DFT results

With AM05, we obtain for Nb5Ge3 [I4/mcm] a magnetic moment of 0.0 Bohr magnetons per atom.
With revPBE, we obtain for TiFe [Pm-3m, #221] a bulk modulus of 185 GPa.
Calculations on L10 FePt with r²SCAN yield a cohesive energy of 5.51 eV atom⁻¹.
With HSEsol, Reuss's bound, as under hydrostatic pressure, we obtain for BaMnF4 [Cmc21, #36] a bulk modulus of 57 GPa.
With BLYP, we obtain for pyrite FeS2 [Pa-3] a cell length a of 5.539 Å. Measurements on it find a = 5.418 Å (pyrite).
Calculations on monoclinic Cu2GeS3 with vdW-DF2 yield a cell length a of 6.710 Å, a cell length b of 11.702 Å, a unit-cell edge length c of 6.765 Å and a β of 109.12 °. Experimentally, it has a = 5.3 Å (on the paper's own axes).
Calculations on NaIn(TeO3)2 [Pbca, #61] (structure relaxed at the r²SCAN level) with HISS yield a computed E_g (direct) of 4.96 eV.
Calculations on CdSb [Pbca, #61] with r2SCAN+D4 yield a G (polycrystalline average) of 22.0 GPa, a Young's modulus of a randomly oriented polycrystal of 57.3 GPa, a ν (polycrystalline) of 0.303, a c11 of 72.3 GPa, a c12 of 36.3 GPa and a c13 of 31.3 GPa.
With LAK, we obtain for β-UO3 a heat of formation of -3.3 eV atom⁻¹. In the lab, UO3 (P21) shows a formation enthalpy of -1220 kJ/mol (β).
With BEEF-vdW, we obtain for fluorite CdF2 a cell length a of 5.518 Å. Experimentally, it has a = 5.393 Å (300 K).
With r2SCAN+rVV10, we obtain for Mg2Cu [Fddd, #70] a heat of formation of -0.1 eV atom⁻¹. In the lab, it shows a formation enthalpy of -28.65 kJ/mol (calorimetry).
With PBE0, we obtain for Pd [Fm-3m, #225] a cell length a of 3.914 Å. In experiments on it, a = 3.883 Å (fcc, 293 K).
Calculations on Nb5Ga3 [I4/mcm, #140] with r²SCAN yield a cohesive energy of 5.48 eV atom⁻¹.
With r2SCAN+rVV10, corrected for spin-orbit coupling, we obtain for Ni2HfGa [Fm-3m] a heat of formation of -0.6 eV atom⁻¹.
Calculations on Lu2O3 [Ia-3, #206] with r²SCAN yield a V/N of 14 Å^3/atom. Measurements on Lu2O3 (Ia-3) find a volume of 14.04 Å³/atom (diffraction).
With GGA-PBEsol, we obtain for Rb4Ge(P2Se6)2 [Pca21, #29] a V/N of 30 Å^3/atom. Measurements on it find a volume of 30.18 Å³/atom (293 K, diffraction).
With BLYP, we obtain for Sc2Co [I4/mcm, #140] a magnetic moment of 0.0 Bohr magnetons per atom.
Calculations on CuF [F-43m] with r2SCAN+D4 yield a V/N of 14 Å^3/atom.
With LAK, we obtain for tetragonal BiOCl [P4/nmm, #129] a cell length a of 3.956 Å and a unit-cell edge length c of 7.586 Å. Experiment gives BiOCl (P4/nmm) a = 3.886 Å (powder).
With r²SCAN, we obtain for Tl2TeBr6 [P4/mnc, #128] a computed electronic band gap of 2.3 eV. Experiment gives Tl2TeBr6 (P4/mnc) an optical gap of 2.06 eV (optical).
With LDA, we obtain for Fe2GeO4 [Fd-3m] a heat of formation of -1.4 eV atom⁻¹.
With LAK, we obtain for KSi2P3 [C2/c, #15] a V/N of 23 Å^3/atom. In experiments on it, the volume is 22.44 Å³/atom (296 K, diffraction).
Calculations on InI [Cmcm] with GGA-PBE yield a V/N of 39 Å^3/atom. Experimentally, it has a volume of 37.20 Å³/atom (diffraction).
Calculations on cotunnite-type CaH2 with GGA-PBE yield a V/N of 12 Å^3/atom. Measurements on it find a volume of 11.98 Å³/atom (diffraction).
Calculations on orthorhombic La4Ni3O10 [Cmce, #64] with PBE+U yield a V/N of 13 Å^3/atom. Experimentally, it has a volume of 12.16 Å³/atom (diffraction).
With r2SCAN+U+rVV10, we obtain for FeOCl [Pmmn] a spin magnetic moment of Fe of 3.89 μ_B.
Calculations on tetragonal rutile SnO2 with r2SCAN+rVV10 yield a heat of formation of -2.0 eV atom⁻¹. As measured, SnO2 (P42/mnm) has a formation enthalpy of -577.6 kJ/mol (tetragonal, 298.15 K).
Calculations on δ′-LiAl3 with LAK yield a V/N of 16 Å^3/atom.
Calculations on D0a NbNi3 with r²SCAN yield a heat of formation of -0.3 eV atom⁻¹. In experiments on NbNi3 (Pmmn), the formation enthalpy is -130 kJ/mol, or -0.33 eV per atom (give or take 0.049, by calorimetry).
With GGA-PBEsol, we obtain for La3Ni [Pnma] a heat of formation of -0.2 eV atom⁻¹. In experiments on it, the formation enthalpy is -52.1 kJ/mol.
Calculations on Rb2ZrF6 [P-3m1, #164] with r2SCAN0 yield a V/N of 17 Å^3/atom. As measured, Rb2ZrF6 (P-3m1) has a volume of 17.60 Å³/atom (diffraction).
With r2SCAN-L, we obtain for chalcopyrite CuGaS2 [I-42d, #122] a heat of formation of -0.7 eV atom⁻¹.